Calculated properties

Within LDA, Sc2InGaN4 (Pmm2) (-0.5% biaxial strain in the (001) plane) is found to have a calculated band-gap energy of 1.41 eV.

Within PBE, Ga3P2Sb (P3m1) is found to have a V/N of 24.1 Å3/atom.

Cs2CuF4 (I4/mmm) was studied in PBEsol (remark: doubtful: it includes the strain energy of another functional's geometry), where its formation enthalpy equals -2.26 eV per atom.

Within PBEsol, CsTiSSe (Pmm2) is found to have an electronic density of states near the Fermi level (within about 0.2 eV) of 0.687 states/eV per atom, an average Fermi velocity of 1.374 10⁵ m/s, a spin polarization around the Fermi energy of 80.98 % and a max. atomic spin moment ms of 0.824 Bohr magnetons.

YAl2Si2 (P-3m1) (+2.4% uniaxial strain along [1-100], other dimensions held) was studied in r2SCAN, where its mean nearest-neighbor separation equals 2.607 Å, its shortest bond length from Al to its first coordination sphere equals 2.513 Å and its maximum distance from Al to its first-shell neighbors equals 2.532 Å.

Hf2RuNi (Cmmm) was studied in PET-OMat-S (machine-learned potential), where its V/N equals 16.6 Å3/atom.

MoWAl2N4 (P3m1) was studied in PET-MAD-S 1.6 (machine-learned potential), where its V/N equals 11.1 Å3/atom.

Within PBE, cubic SrF2 (Fm-3m) (+1% biaxial strain in the (001) plane) is found to have a calculated band-gap energy of 6.71 eV.

W2Nb2C3 (I4/mmm) was studied in PET-OMat-S (machine-learned potential), where its lowest optical phonon frequency at Γ (imaginary shown as negative) equals 101.6 1/cm.

Within PBEsol, Pb3Ge2Sn (P3m1) is found to have a density of 7.319 g/cm³, a mean nearest-neighbor separation of 2.709 Å, an a of 4.507 Å, a cell length c of 11.42 Å and an average distance from the Pb site to its 4 nearest neighbors of 2.892 Å.

LaLuO3 (P-3m1) was studied in PBEsol, where its lowest optical phonon frequency at Γ (imaginary shown as negative) equals 65.40 1/cm, its mean clamped-ion dielectric constant equals 4.636, its directionally averaged long-wavelength refractive index equals 2.153 and its optical anisotropy Δn (ne − no) equals -0.005.

Within PET-MAD-S 1.6 (machine-learned potential), InGa2P2Sb (P3m1) is found to have an isotropic shear modulus μ (Hill approximation) of 30.08 GPa, a modulus of elasticity (Hill average) of 77.18 GPa, a c11 of 95.17 GPa, a c12 of 36.11 GPa, a c13 of 36.08 GPa and a c33 of 131.7 GPa.

Within revPBE, ZrWO5 (I4mm) is found to have a formation enthalpy of -2.47 eV per atom.

MnFeNi2 (P4/mmm) was studied in r2SCAN, where its calculated band-gap energy equals 0.00 eV.

C (Fd-3m) (-1% uniaxial strain along [110]) was studied in r2SCAN, where its total energy per atom referenced to zero strain equals 2.138 meV per atom and its stress along the uniaxial loading direction (positive for tension) equals -12.28 GPa.

Within PBE, rock-salt HfN is found to have a V/N of 11.7 Å3/atom. In the lab, it shows a volume of 11.53 Å³/atom (diffraction).

Within PBE+D3(BJ), LiH2N (I-4) (remark: without LO-TO splitting) is found to have a highest Γ-point phonon frequency of 3424 1/cm. In experiments on LiH2N (I-4), the highest zone-centre phonon is 3332 cm⁻¹ (asymmetric N-H stretch).

ScPtSb (F-43m) (on the lattice of ScNiSb) was studied in r2SCAN, where its calculated direct gap Eg,dir equals 2.023 eV.

Mo2MnSi (Fm-3m) was studied in MACE-MPA-0 (machine-learned potential) (remark: not the ground state; without LO-TO splitting), where its highest Γ-point phonon frequency equals 280 1/cm.

ZrSn4S8Se2 (P3m1) (+1% biaxial strain in the (0001) plane) was studied in PET-OMat-S+D3(BJ) (machine-learned potential), where its total energy per atom referenced to zero strain equals 2.115 meV per atom and its mean biaxial stress (tension positive) equals 1.425 GPa.

Within PBE, Rh3Co2B2C2 (P63/mmc) is found to have a total magnetic moment per atom of 0.00 μB/atom.

GaBiO4 (P3121) (+1.5% biaxial strain in the (0001) plane) was studied in PBE, where its total energy per atom referenced to zero strain equals 0.365 meV per atom and its mean biaxial stress (tension positive) equals 0.483 GPa.

Mo2SSe3 (P3m1) was studied in GFN1-xTB (tight binding) (remark: doubtful: it relaxed to a cell whose proportions differ from the given one's by over 8%), where its V/N equals 19.6 Å3/atom.

Within RPBE+D3, wurtzite AlSb (-2.25% uniaxial strain along [0001], other dimensions held) is found to have a lowest optical phonon frequency at Γ (imaginary shown as negative) of 42.15 1/cm.

Within SevenNet-0 (machine-learned potential), SiSn (Cm) (+1.5% uniaxial strain along [010]) is found to have a total energy per atom referenced to zero strain of 0.677 meV per atom and a stress along the uniaxial loading direction (positive for tension) of 0.538 GPa.

AlGaAs2 (P3m1) (on the lattice of AlGaP2) was studied in LDA, where its me* equals 0.24 m_0.

Co3Ir2Si10 (R-3m) (-1.6% biaxial strain in the (010) plane) was studied in r2SCAN, where its calculated band-gap energy equals 0.00 eV.

Within PBEsol, Fe6CoPtNi2 (P4mm) is found to have a formation enthalpy of -0.01 eV per atom.

MgCd4Se3Te2 (R3m) was studied in PET-OMat-S (machine-learned potential), where its V/N equals 31.8 Å3/atom.

Hf3Co3GeSi2 (P-6) was studied in SevenNet-l3i5 (machine-learned potential), where its lowest optical phonon frequency at Γ (imaginary shown as negative) equals 74.60 1/cm.

Within PBEsol, SbNbO4 (Cmmm) (at 12 GPa) (remark: doubtful; without LO-TO splitting) is found to have a highest Γ-point phonon frequency of 681 1/cm.

TiO2 (Fd-3m) was studied in HSEsol, where its calculated band-gap energy equals 4.84 eV. In experiments on TiO2 (phase not stated), the band gap is 3.2 eV (bulk).